Crystal  Space group  Case  Method  Remark  Highest zone-center phonon frequency [cm-1]  observed
Ni5MnP  No. 123  -  MACE-MPA-0 (machine-learned potential)  without LO-TO splitting  377  -
InGa2Al2P5  I-4m2  -  PET-OMat-S (machine-learned potential)  without LO-TO splitting  443  -
Ni2RuW2Si4  No. 156  -  PBEsol  without LO-TO splitting  355  -
CuW2Ti  No. 99  -  EAM (force field)  doubtful: it relaxed to a cell whose proportions differ from the given one's by over 8%; without LO-TO splitting  258  -
PtTaSi  No. 216  -  PBEsol  without LO-TO splitting  246  -
GaAlCo6Si4  No. 191  -  PBEsol  without LO-TO splitting  498  -
Al9CuAg2  No. 12  -  PET-OMat-S (machine-learned potential)  without LO-TO splitting  301  -
CsGaCl3  Fm-3m  -  SevenNet-0 (machine-learned potential)  without LO-TO splitting  251  -
Cs2N3Cl  No. 127  -  SevenNet-0 (machine-learned potential)  without LO-TO splitting  2108  -
Hf6Al2C  Fm-3m  -  SevenNet-0 (machine-learned potential)  without LO-TO splitting  440  -
Y2TeS  R3m  -  HSE06  without LO-TO splitting  306  -
PtCoTi6  No. 139  -  PBEsol  without LO-TO splitting  284  -
Mg2HgTe3  No. 44  -  PBEsol  without LO-TO splitting  251  -
CsCl-type GaRu  -  (001)-plane biaxial strain: -1.5%  r2SCAN  doubtful: the result may have an error that comes from the set-up or the analysis; without LO-TO splitting  231  -
AgLiC2N2  No. 166  -  PBEsol  without LO-TO splitting  2207  -
Zn2HgSnS4  No. 121  -  MACE-MPA-0 (machine-learned potential)  without LO-TO splitting  258  -
half-Heusler NbIrGe  F-43m  -  PET-OMat-S (machine-learned potential)  without LO-TO splitting  220  -
AlNaSi  No. 129  -  r2SCAN  without LO-TO splitting  413  -
KNiGaF6  P312  -  PET-OMat-S (machine-learned potential)  without LO-TO splitting  486  -
LiCs2NF6  No. 225  under 9 GPa  PBEsol  without LO-TO splitting  477  -
TiPtSi2  Pmmm  -  PET-OMat-S (machine-learned potential)  doubtful: it relaxed to a cell whose proportions differ from the given one's by over 8%; without LO-TO splitting  347  -
LiAg4Sc5  No. 123  -  PBEsol  without LO-TO splitting  370  -
CaC2  No. 139  (110)-plane biaxial strain: -3.6%  PBEsol  without LO-TO splitting  1902  unstrained CaC2 (I4/mmm): highest zone-centre phonon = 1860 cm⁻¹ (powder)
Mn2CuGaN  P4/mmm  -  PET-OMat-S (machine-learned potential)  not the ground state; without LO-TO splitting  656  -
FePdNi6  P4/mmm  -  PET-OMat-S (machine-learned potential)  without LO-TO splitting  273  -
Co5Cu3Ru  No. 119  -  PET-OMat-S (machine-learned potential)  without LO-TO splitting  275  -
ZrTaAl  P63/mmc  -  EAM (force field)  without LO-TO splitting  270  -
NbZr3CN3  No. 38  -  PBEsol  without LO-TO splitting  636  -
C14H16N2O6  P-1  at 8 GPa  r2SCAN+D3(BJ)  without LO-TO splitting  3670  -
AgCu2PSe4  P-42m  -  PBEsol  without LO-TO splitting  409  -
Ac2CaO4  No. 139  -  SevenNet-0 (machine-learned potential)  without LO-TO splitting  553  -
Pt7Co  No. 139  -  PET-OMat-S (machine-learned potential)  without LO-TO splitting  190  -